First-principles data

| Compound | Space group | experiment | Method | Remark | Result |
|---|---|---|---|---|---|
| Nb2 O7 Ti1 | Cm | Nb2 O7 Ti1 (alloy, C2/m): refractive index = 2.37 (at 589 nm, spectroscopic ellipsometry) | r2SCAN shifted to the HSE06 gap | - | n(0) 2.20; ion-clamped dielectric constant 4.86; real part of the complex refractive index at 589 nm 2.29; zero-frequency electronic birefringence Δn(0) 0.079; birefringence value (Δn) at λ = 589 nm 0.090; Abbe value 20 |
| F6 Hf1 Mn1 | Fm$\bar{3}$m | - | HSE06 | - | magnitude of the largest Mn magnetic moment within atomic spheres 4.29 μ_B |
| As4 Ge2 Sr3 | P2$_{1}$/c | - | r2SCAN+rVV10 | - | electron occupation of the 4s subshell per germanium atom 1.3; mean energy of the filled germanium 4s states measured from the valence band edge -9.05 eV; electron occupation of the 4p subshell per germanium atom 2.5; electron occupation of the 4s subshell per arsenic atom 1.7; mean energy of the filled arsenic 4s states measured from the valence band edge -10.00 eV; electron occupation of the 4p subshell per arsenic atom 4.3 |
| Nb11 W1 | Immm | - | r2SCAN | - | optical dielectric constant (real part, 633 nm) -3.2; imaginary part of the dielectric function at 633 nm 20 |
| In3 Se1 | Cmmm | - | r2SCAN+rVV10 | - | formation energy per atom -0.25 eV atom⁻¹ |
| Mn2 O11 Si4 | P$\bar{1}$ | - | r2SCAN+U | - | ∂E$_{g}$/∂p 33.7 meV/GPa; calculated bandgap volume deformation potential α$_{V}$ -2.72 eV; calculated volume deformation potential of the minimum direct band gap -2.40 eV; d ln M/d ln V 0.13; bulk modulus −V(∂P/∂V) 80.6 GPa |
| Ir1 Pt2 Sn4 | R$\bar{3}$m | - | r2SCAN | - | elastic stiffness constant C$_{11}$ 183 GPa; elastic stiffness constant C$_{12}$ 117 GPa; elastic stiffness constant C$_{13}$ 88.8 GPa; elastic stiffness constant C$_{33}$ 218 GPa; elastic stiffness constant C$_{44}$ 50.5 GPa; elastic stiffness constant C$_{14}$ 1.4 GPa |
| Au2 Mg1 Sc2 | P4/mbm | - | r2SCAN | - | daylight transmission at 10 nm thickness 30 %; width of the photon-energy range with hyperbolic dispersion 0.00 eV; mean imaginary part of the interband dielectric function from 800 to 2500 nm 36 |
| Ag3 Au2 Mg1 | R32 | - | r2SCAN | - | electronic density of states at the Fermi level N(E$_{F}$) 0.27 per eV per atom |
| Co1 Ni1 Y2 | Amm2 | - | r2SCAN | - | d$_{NN}$(Co–Ni) 2.39 angstrom; d$_{NN}$(Y–Ni) 2.85 angstrom; d$_{NN}$(Y–Co) 2.88 angstrom |
| Rb3SmHo2Te6 | C2/m | - | HSE06 | 4f levels left out | calculated lowest direct bandgap 2.59 eV |
| MgSb2F12 | P-1 | - | r2SCAN+rVV10 | - | elastic stiffness constant C$_{11}$ 50.5 GPa; elastic stiffness constant C$_{12}$ 15.3 GPa; elastic stiffness constant C$_{13}$ 10.5 GPa; elastic stiffness constant C$_{22}$ 77.4 GPa; elastic stiffness constant C$_{23}$ 18.8 GPa; elastic stiffness constant C$_{33}$ 42.0 GPa |
| Ba1 Ge4 Rh6 | P$\bar{6}$m2 | - | r2SCAN | - | optical absorption per unit volume of a small spherical particle in water between 400 and 700 nm 15 μm²/μm³; optical absorption per unit volume of a small spherical particle in water between 700 and 1350 nm 4.3 μm²/μm³ |
| Pa2Sn2Se7 | Imm2 | - | r2SCAN+rVV10 | - | average Bader volume per Pa atom 19.7 Å^3; average Bader volume per Sn atom 23.0 Å^3; average Bader volume per Se atom 27.3 Å^3 |
| C$_{10}$H$_{11}$BrN$_{3}$O$_{3}$Re | P$\bar{1}$ | - | r2SCAN+rVV10 | - | E$_{hull}$ 209 meV/atom; cohesive energy E$_{c}$ 4.96 eV atom⁻¹; density 2.51 g/cm^3; energy of formation including the spin-orbit interaction -0.292 eV atom⁻¹ |
| Sr2Zn4AlSi3 | P-4m2 | - | r2SCAN | - | optical absorption per unit volume of a small spherical particle in water between 400 and 700 nm 9.5 μm²/μm³; optical absorption per unit volume of a small spherical particle in water between 700 and 1350 nm 7.6 μm²/μm³ |